Within SOGGA, InIrFeZr (F-43m) is found to have a lowest optical phonon at the zone centre (negative if imaginary) of 176.6 cm⁻¹.

NiSiGe (F-43m) was studied in optB88-vdW, where its bulk modulus equals 115 GPa.

Sr2SiS4 (Ama2) was studied in DFT (LDA) (remark: doubtful: it includes the strain energy of another functional's geometry), where its formation energy equals -1.69 eV/atom.

Mg2Ba2Se3S (Pmm2) was studied in DFT-HSE06, where its highest zone-centre vibration of the computed cell equals 308.2 cm⁻¹ and its energy of mixing from BaMgS2 and BaMgSe2 in the Pmmn structure equals -8.150 meV/atom.

GaSc2Y3N6 (Cmmm) was studied in DFT-r2SCAN, where its volume equals 13.0 Å³/atom.

Within SevenNet-0 (machine-learned potential), Y3Ru2Ni (P4/mmm) (+1% biaxial strain in the (110) plane) is found to have an energy relative to the unstrained cell of 1.185 meV/atom and a mean in-plane stress, positive in tension of 0.940 GPa.

Within rev-vdW-DF2, SnAu5 (R32) is found to have a volume of 18.5 Å³/atom. Measurements on it find a volume of 17.88 Å³/atom (diffraction).

Sb2OSTe (C2/m) was studied in r²SCAN+D3(BJ)-ATM, where its hole mass (harmonic mean over directions) equals 0.353 m_e.